Calculated properties

NaCaMgSbO in Pmmm
functional: r²SCAN+rVV10
heat of formation: -1.6 eV atom⁻¹

NbMoCN in No. 25
functional: r²SCAN
heat of formation: -0.7 eV atom⁻¹

CuTe₅ in No. 63
functional: rev-vdW-DF2
decomposition energy ΔEd (compound minus competing phases): 46 meV atom⁻¹
electronic DOS g(EF): 0.56 per eV per atom

chalcopyrite CuInSe₂
functional: r²SCAN
modulus of elasticity in shear: 23 GPa
modulus of elasticity: 62 GPa
measured: shear modulus = 21.81 GPa (polycrystal, 295 K, from pulse-echo speeds of sound), Young's modulus = 68.8 GPa (chalcopyrite, ultrasound)

Mg₂VO₃ in No. 164, temperature: 300
functional: Boltzmann equation in PET-OMat, on a structure that the potential relaxed and DFT didn't
4-phonon scattering normalised by total scattering for heat-transporting modes at 300 K (phonon Boltzmann equation, MLFF): 9.4 %
phonon MFP at 50% of cumulative κL at 300 K from the Boltzmann transport equation with an MLIP: 18.0 nm
a-axis lattice thermal conductivity at 300 K (BTE, machine-learned potential): 21.36 W/(m K)
MLIP-based phonon thermal conductivity in the b direction at 300 K from Boltzmann transport theory: 21.36 W/(m K)
κph ∥ c (300 K, BTE, ML potential): 15.25 W/(m K)

(101̄0) PtB surface in No. 164
functional: r²SCAN
surface energy: 1.6 J/m^2

Cs5Ta2Nb3O10F10 in I4/m
functional: an optimally tuned hybrid (PBE-based)
tuned SR EXX fraction: 21.2 %
⟨r²⟩ − ⟨r⟩² of the Wannier function used for tuning: 1.21 Å²

Ca₂ScN₂ in No. 164, spin-orbit: if heavy
functional: r²SCAN
e-ph-limited resistivity at 300 K, minimised over current direction: 4.13 μΩ·cm
ratio of the largest to the smallest principal resistivity: 102.84
phonon-limited resistivity at 77 K from the Ziman formula (r2SCAN, including any spin-orbit correction): 0.44 μΩ·cm
phonon-limited TCR at 300 K (r2SCAN, including any SOC correction): 0.435 % per K
electron Drude lifetime τD at T = 300 K from r2SCAN, with spin–orbit correction if any: 122.4 fs
plasma frequency (r2SCAN, with any SOC correction): 2.55 eV

Nb12SnGe3 in Fm-3, (321) surface
functional: r²SCAN
surface energy: 2.1 J/m^2

Ca₂CuNi₂V₃O₁₂ in No. 15
functional: r²SCAN+U
modulus of elasticity in shear: 51 GPa
modulus of elasticity: 132 GPa

Pd₅Au₂O₈ in No. 21
functional: r²SCAN
volume: 13 A^3/atom

CdGa3SnP5 in P1, (111) surface
functional: r²SCAN+rVV10
surface energy: 1.1 J/m^2

Cu2Ta4O11 in C2/c, (10-1) surface
functional: r²SCAN+U
IP: 6.5 eV

Te₄I in No. 166
functional: rev-vdW-DF2
volume: 34 A^3/atom

Sr₇Mn₄O₁₅ in No. 14
functional: r²SCAN+U
modulus of elasticity in shear: 67 GPa
modulus of elasticity: 168 GPa

Ge₃P₄ in No. 215
functional: r²SCAN
total magnetic moment per atom: 0.0 Bohr magnetons per atom

Sn₄As in No. 166
functional: r²SCAN
rms Fermi velocity: 10.70 10⁵ m/s
plasma energy along the a direction: 6.82 eV
unscreened plasma frequency along b: 6.82 eV
c-axis plasma frequency: 5.33 eV

CeTiN₂ in No. 166
functional: r²SCAN
bulk modulus B0: 210 GPa

SrNiH3 in P63/mmc, (20-23) surface, no spin
functional: r²SCAN
surface energy: 0.8 J/m^2

LiMn₃AsTe₃ in No. 160
functional: r²SCAN
remark: the magnetic order is undecided
largest atom-resolved magnetic moment: 4.03 μB
spontaneous magnetization: 0.00 T
magnitude of the spin polarization at the Fermi level: 0.00 %
energy change from FM to the most stable non-FM ordering: -1 meV per magnetic atom

KBa₂SrTi₂Ta₂O₁₂ in No. 194
functional: r²SCAN
modulus of elasticity in shear: 92 GPa
modulus of elasticity: 232 GPa

CuGe₂P₃ in No. 9, temperature: 600, bands: hse06, carriers: electrons, doping: 19
functional: phonons at Γ and the response to a field (r²SCAN)
static dielectric constant used in AMSET: 17.2
effective polar phonon frequency in energy units: 36 meV

VO(BO₃) in No. 160
functional: r²SCAN+U
bulk modulus B0: 34 GPa

CaGe₂O₅ in No. 2
functional: r²SCAN+rVV10
calculated E_gap: 3.5 eV